Calculations on AuCu3-type ScIn3 (Pm-3m) with MACE-MPA-0 (machine-learned potential) yield a polycrystalline longitudinal sound velocity of 3.611 km/s, a transverse wave speed cT in a polycrystalline solid of 1.910 km/s and a θD from the mean sound velocity of 222.5 K.
With PET-MAD-S 1.6 (machine-learned potential), we obtain for cubic yttrium scandium phosphide (Y₃ScP₄) (Pm-3m, #221) a polycrystalline longitudinal sound velocity of 6.332 km/s, a transverse wave speed cT in a polycrystalline solid of 3.860 km/s and a θD from the mean sound velocity of 452.6 K.
With PBE, we obtain for cubic sodium barium indium phosphide (NaBaIn₃P₄) (P-43m, #215) (remark: doubtful) a polycrystalline longitudinal sound velocity of 3.541 km/s, a transverse wave speed cT in a polycrystalline solid of 1.245 km/s and a θD from the mean sound velocity of 135.9 K.
With PET-OMat-S (machine-learned potential), we obtain for cubic Mo-Co compound MoCo₃ (Pm-3m, #221) a polycrystalline longitudinal sound velocity of 6.362 km/s, a transverse wave speed cT in a polycrystalline solid of 3.488 km/s and a θD from the mean sound velocity of 513.2 K.
Calculations on Cu3Au-type Au₃Li with PBEsol yield a polycrystalline longitudinal sound velocity of 3.360 km/s, a transverse wave speed cT in a polycrystalline solid of 1.502 km/s and a θD from the mean sound velocity of 201.1 K.
Calculations on cubic Mo-Cu-Pt compound Mo₆CuPt (Pm-3, #200) with MACE-MPA-0 (machine-learned potential) yield a polycrystalline longitudinal sound velocity of 6.016 km/s, a transverse wave speed cT in a polycrystalline solid of 2.699 km/s and a θD from the mean sound velocity of 363.9 K.
In experiments on HgSe (F-43m), the Debye temperature is 151 K. Calculations on zinc-blende HgSe (F-43m) with r2SCAN yield a polycrystalline longitudinal sound velocity of 2.955 km/s, a transverse wave speed cT in a polycrystalline solid of 1.319 km/s and a θD from the mean sound velocity of 143.2 K.
In experiments on CoSi (phase not stated), the Debye temperature is 625 K (from elastic constants, calculated from measured elastic constants). With MACE-MPA-0 (machine-learned potential), we obtain for CsCl-type CoSi (Pm-3m, #221) (remark: doubtful: the cell is unstable against strain in DFT) a polycrystalline longitudinal sound velocity of 7.093 km/s, a transverse wave speed cT in a polycrystalline solid of 3.043 km/s and a θD from the mean sound velocity of 469.0 K.
Calculations on cubic ordered InP₀.₅As₀.₅ (F-43m, #216) with GFN1-xTB (tight binding) yield a polycrystalline longitudinal sound velocity of 4.044 km/s, a transverse wave speed cT in a polycrystalline solid of 1.875 km/s and a θD from the mean sound velocity of 209.0 K.
Calculations on cubic lanthanum cobalt bromide (La₃CoBr₃) (Pm-3m, #221) with PET-OMat-S (machine-learned potential) yield a polycrystalline longitudinal sound velocity of 3.757 km/s, a transverse wave speed cT in a polycrystalline solid of 2.089 km/s and a θD from the mean sound velocity of 219.9 K.
With PBE, we obtain for cubic Zr-Pd-Sn compound ZrPdSn (F-43m, #216) (remark: doubtful: the cell isn't fully relaxed) a polycrystalline longitudinal sound velocity of 4.910 km/s, a transverse wave speed cT in a polycrystalline solid of 2.641 km/s and a θD from the mean sound velocity of 314.9 K.
With PET-OMAD-S (machine-learned potential), we obtain for YOs4Sb12 (Im-3) a polycrystalline longitudinal sound velocity of 4.035 km/s, a transverse wave speed cT in a polycrystalline solid of 2.146 km/s and a θD from the mean sound velocity of 248.7 K.
Calculations on cubic Nb-Ir compound NbIr₃ (Pm-3m, #221) (on the lattice of ZrIr3) with MACE-MPA-0 (machine-learned potential) yield a polycrystalline longitudinal sound velocity of 5.404 km/s, a transverse wave speed cT in a polycrystalline solid of 3.163 km/s and a θD from the mean sound velocity of 415.4 K.
Calculations on cubic W-Ta-Fe compound WTaFe₂ (Fm-3m, #225) with EAM (force field) yield a polycrystalline longitudinal sound velocity of 4.807 km/s, a transverse wave speed cT in a polycrystalline solid of 2.370 km/s and a θD from the mean sound velocity of 331.2 K.
With CHGNet 0.3.0 (machine-learned potential), we obtain for cubic HfO₃Pb a polycrystalline longitudinal sound velocity of 4.984 km/s, a transverse wave speed cT in a polycrystalline solid of 2.443 km/s and a θD from the mean sound velocity of 336.2 K.
With PBEsol, we obtain for ReSTe (F-43m) a polycrystalline longitudinal sound velocity of 3.963 km/s, a transverse wave speed cT in a polycrystalline solid of 2.259 km/s and a θD from the mean sound velocity of 270.9 K.
With PET-OMAD-S (machine-learned potential), we obtain for AuCu3-type In₃Y (Pm-3m, #221) a polycrystalline longitudinal sound velocity of 3.624 km/s, a transverse wave speed cT in a polycrystalline solid of 1.980 km/s and a θD from the mean sound velocity of 228.7 K.
As measured, AlCo (Pm-3m) has a Debye temperature of 630 K (calorimetric, adiabatic low-temperature calorimetry). With PET-OMat-S (machine-learned potential), we obtain for B2 AlCo (Pm-3m, #221) a polycrystalline longitudinal sound velocity of 7.117 km/s, a transverse wave speed cT in a polycrystalline solid of 4.067 km/s and a θD from the mean sound velocity of 594.5 K.
Calculations on orthorhombic As₂B₄PSb (Pmm2, #25) with PBE yield a polycrystalline longitudinal sound velocity of 7.547 km/s, a transverse wave speed cT in a polycrystalline solid of 4.864 km/s and a θD from the mean sound velocity of 654.2 K.
Calculations on monoclinic indium gallium aluminum phosphide (InGaAlP₃) (Cm, #8) with PBEsol yield a polycrystalline longitudinal sound velocity of 5.929 km/s, a transverse wave speed cT in a polycrystalline solid of 3.318 km/s and a θD from the mean sound velocity of 393.4 K.
Experiment gives FeSi (P213) a Debye temperature of 690 K (from elastic constants, ultrasonic elastic constants). With PBEsol, we obtain for epsilon-FeSi (P2₁3, #198) a polycrystalline longitudinal sound velocity of 8.204 km/s, a transverse wave speed cT in a polycrystalline solid of 4.769 km/s and a θD from the mean sound velocity of 712.3 K.
With r2SCAN, we obtain for hexagonal ordered Si₀.₅Ge₀.₅ (P6₃/mmc, #194) a polycrystalline longitudinal sound velocity of 5.154 km/s, a transverse wave speed cT in a polycrystalline solid of 2.640 km/s and a θD from the mean sound velocity of 336.8 K.
With PBEsol, we obtain for CrVCN (P4/mmm) a polycrystalline longitudinal sound velocity of 9.009 km/s, a transverse wave speed cT in a polycrystalline solid of 5.120 km/s and a θD from the mean sound velocity of 833.8 K.
In experiments on Mg2Pb (Fm-3m), the Debye temperature is 275 K (from elastic constants, from measured elastic constants). Calculations on cubic Mg-Pb compound Mg₂Pb (Fm-3m, #225) with PBEsol yield a polycrystalline longitudinal sound velocity of 3.595 km/s, a transverse wave speed cT in a polycrystalline solid of 2.059 km/s and a θD from the mean sound velocity of 228.2 K.